Calculated properties

VNiSi [F-43m, cubic] by DFT (PBEsol) → cell volume per atom 13.3 Å3/atom
GaSb by DFT (PBEsol) → cell volume per atom 28.6 Å3/atom
ThCu2Si2 [I4/mmm, tetragonal] by r2SCAN meta-GGA → cell volume per atom 16.5 Å3/atom
CrCl3 [C2/m, monoclinic] by DFT-LDA → cell volume per atom 20.5 Å3/atom [experiment: CrCl3 (P3212): volume 22.60 Å³/atom (diffraction)]
Ge2SnSi3N8 [C2] by SevenNet-l3i5 (machine-learned potential) → cell volume per atom 11.3 Å3/atom
FeSi-type ReSi by PET-OMAD-S (machine-learned potential) → cell volume per atom 13.5 Å3/atom [experiment: volume 13.61 Å³/atom (diffraction)]
NiZnAl4 [I422, tetragonal] by MACE-MPA-0 (machine-learned potential) → cell volume per atom 15.0 Å3/atom
Ga5AsSb4 [I-4] by MACE-MPA-0 (machine-learned potential) → cell volume per atom 28.5 Å3/atom
In3Sb3SeTe5S3 [Cm] by MACE-MPA-0+D3(BJ) (machine-learned potential) → cell volume per atom 27.8 Å3/atom
ordered Zr0.5Ti0.5O2 [I4_1/a, tetragonal] by DFT (PBEsol) → cell volume per atom 10.6 Å3/atom
rock-salt ZnO [Fm-3m, cubic] by DFT (PBE) → cell volume per atom 10.2 Å3/atom [experiment: ZnO (P63mc): volume 11.90 Å³/atom (298 K, diffraction)]
ordered Ta1.5Nb0.5O5 [Pm, monoclinic] by SevenNet-0 (machine-learned potential) → cell volume per atom 18.6 Å3/atom
Ge2BiSb3Te5Se3 [Cm] by PET-OMat-S (machine-learned potential) → cell volume per atom 32.7 Å3/atom
1T-HfS2 [P-3m1] by PBE+D3(BJ) → cell volume per atom 21.6 Å3/atom
InN by r2SCAN meta-GGA → cell volume per atom 15.6 Å3/atom [experiment: volume 15.39 Å³/atom (diffraction)]
ordered Cd0.25Zn0.75O [Amm2, orthorhombic] by DFT (PBEsol) → cell volume per atom 13.5 Å3/atom